LiGaS2 (Pna21): calculated and measured properties

Lattice thermal conductivity at 300 K. Experiment gives 10.06 W/(m K) (thermal conductivity, along c, 296.6 K, laser flash), 9.108 W/(m K) (thermal conductivity, along b, 296.7 K, laser flash) and 9.11 W/(m K) (thermal conductivity, along b, at 296.7 K, by the laser flash method, on a single crystal). Calculations give 11.36 W/(m K) with Boltzmann equation in PET-MAD, on a structure that the potential relaxed and DFT didn't, by the Boltzmann equation in a learned potential.